Task: estimate the GGA-PBEsol result for SrW2O6 [C2/m] (-1.5% biaxial strain in the (001) plane, other dimensions held) (remark: doubtful: two programs disagree under PBEsol).
Answer: energy relative to the unstrained structure 6.873 meV/atom

Q: What does SevenNet-l3i5+D3(BJ) (machine-learned potential) give for SrNbNO2 [I4cm] (ε_[110] = +0.5%, uniaxial)?
A: The lowest zone-center optical phonon frequency (negative if imaginary) is 102.1 cm⁻¹.

Task: estimate the r²SCAN result for Sr2AuN [R-3m].
Answer: average volume per atom 24.3 Å3/atom
When Sr2AuN (Cmcm) is measured, the volume is 23.61 Å³/atom (diffraction).

Q: What does r²SCAN give for rhombohedral KNbO3 [R3m]?
A: The static dielectric constant ε_0 is 33.4.
Measurements on KNbO3 (perovskite, Amm2) find a static permittivity of 700 (298 K).

Task: estimate the r²SCAN-L result for delafossite CuAlO2 [R-3m].
Answer: average volume per atom 10.0 Å3/atom
Measurements on CuAlO2 (R-3m) find a volume of 10.04 Å³/atom (diffraction).

Q: What does r²SCAN give for Cs2RbInF6 [R-3]?
A: The formation energy from the elements is -3.00 eV atom⁻¹.

Q: What does HSE give for Al2ScZn [F-43m] (with the lattice vectors of Mg2ScZn) (remark: doubtful)?
A: The DOS near E_F (about ±0.2 eV) is 0.740 states/eV per atom and the average v_F is 6.297 10⁵ m/s.

Q: What does r²SCAN give for Ti2N2S [P-3m1] (with the lattice vectors of Hf2N2S)?
A: The calculated band gap is 0.00 eV.

Task: estimate the HSE result for SrAlF6 [Fm-3m] (+3.6% biaxial strain in the (001) plane, other dimensions held).
Answer: lowest zone-center optical phonon frequency (negative if imaginary) 51.49 cm⁻¹

Q: What does DD-r²SCANH give for Sn2TiS3Se3 [P3m1]?
A: The calculated band gap is 0.95 eV.

Q: What does r²SCAN give for MoSiGe [P3_212]?
A: The density is 7.694 g cm⁻³, the average nearest-neighbour interatomic distance is 2.601 Å, the lattice parameter a is 4.692 Å, the unit-cell parameter c is 6.678 Å and the mean distance d_avg of the 10 nearest atoms from the Mo site is 2.669 Å.

Q: What does GGA-PBEsol give for KLi2Cu3P2 [R-3m]?
A: The lowest zone-center optical phonon frequency (negative if imaginary) is 82.12 cm⁻¹.

Q: What does HSE give for LaTaNbCu2 [I-4m2]?
A: The formation energy from the elements is 0.26 eV atom⁻¹.

Task: estimate the GGA-PBEsol result for AuGaSSe [I212121] (remark: without LO-TO splitting).
Answer: ω_max(Γ) 327 cm⁻¹

Q: What does OFR2 give for Nb2Ru [I4/mcm] (with the lattice vectors of Nb2Fe)?
A: The DOS near E_F (about ±0.2 eV) is 0.989 states/eV per atom.

Q: What does PET-OMat-S (machine-learned potential) give for CaBi [P6_3/mmc] (+0.8% biaxial strain parallel to (0001))?
A: The energy relative to the unstrained structure is 1.194 meV/atom and the mean in-plane stress σ_∥ (positive = tensile) is 0.647 GPa.

Q: What does r²SCAN give for Au2ZnSiTe4 [I-42m]?
A: The lattice parameter a is 6.131 Å, the unit-cell parameter c is 12.51 Å, the density is 7.045 g cm⁻³, the average nearest-neighbour interatomic distance is 2.622 Å and the mean interatomic distance between gold and its 4 nearest neighbouring atoms is 2.714 Å.

Q: What does SevenNet-0 (machine-learned potential) give for Zn2AsI [I-42d]?
A: The highest phonon frequency at q = 0 for the cell used in the calculation is 232.3 cm⁻¹.

Task: estimate the evGW0@PBEsol result for BaNb2O6 [C2/m] (-2.4% uniaxial strain along [001]).
Answer: calculated band gap 5.76 eV
In experiments on unstrained BaNb2O6 (C2221), the band gap is 3.77 eV (powder, diffuse reflectance).

Task: estimate the SevenNet-l3i5 (machine-learned potential) result for MgZrNi2 [P4/mmm].
Answer: lowest zone-center optical phonon frequency (negative if imaginary) 113.4 cm⁻¹

Q: What does r²SCAN+rVV10 give for Ti5InAl4 [P4/mmm]?
A: The DOS near E_F (about ±0.2 eV) is 0.787 states/eV per atom.

Q: What does vdW-DF3-opt1 give for Ba2SrBr6 [P-62m]?
A: The average volume per atom is 31.3 Å3/atom.

Task: estimate the PET-OMat-S (machine-learned potential) result for PtPdCoNi3 [R3m].
Answer: bulk modulus 181 GPa

Q: What does r²SCAN give for Al4NAs3 [Amm2] (remark: without LO-TO splitting)?
A: The ω_max(Γ) is 555 cm⁻¹.

Q: What does r²SCAN+D3(BJ) give for Lu2Sc2InN5 [R3m]?
A: The m_e* is 0.35 m_e.

Task: estimate the rVV10 result for WPt2Se4Te2 [C2/m] (remark: without LO-TO splitting).
Answer: ω_max(Γ) 194 cm⁻¹

Q: What does DFT-LDA give for CuSiP2 [P-4m2]?
A: The average volume per atom is 17.0 Å3/atom.

Q: What does optB86b-vdW give for CrIr3 [Pm-3m] (ε_[111] = +1%, uniaxial)?
A: The net magnetic moment μ is 0.31 Bohr magnetons per atom.

Q: What does GGA-PBEsol give for ZrHf3C4 [Cmmm]?
A: The average volume per atom is 12.3 Å3/atom.

Task: estimate the r²SCAN+SOC result for tetragonal SrRuO3 [I4/mcm] (ε_[001] = -1%, uniaxial).
Answer: net magnetic moment μ 0.40 Bohr magnetons per atom
When unstrained SrRuO3 (orthorhombic perovskite, Pnma) is measured, the saturation moment per atom is 0.32 μB (single crystal, magnetization).

Q: What does r²SCAN+rVV10 give for CO2 [R-3c] (pressure: 3 GPa)?
A: The average volume per atom is 11.5 Å3/atom.
When CO2 (Pa-3) at ambient pressure is measured, the volume is 14.82 Å³/atom (150 K, diffraction).

Task: estimate the SevenNet-0 (machine-learned potential) result for Mo5PtAl2 [P-4m2].
Answer: lowest zone-center optical phonon frequency (negative if imaginary) 75.24 cm⁻¹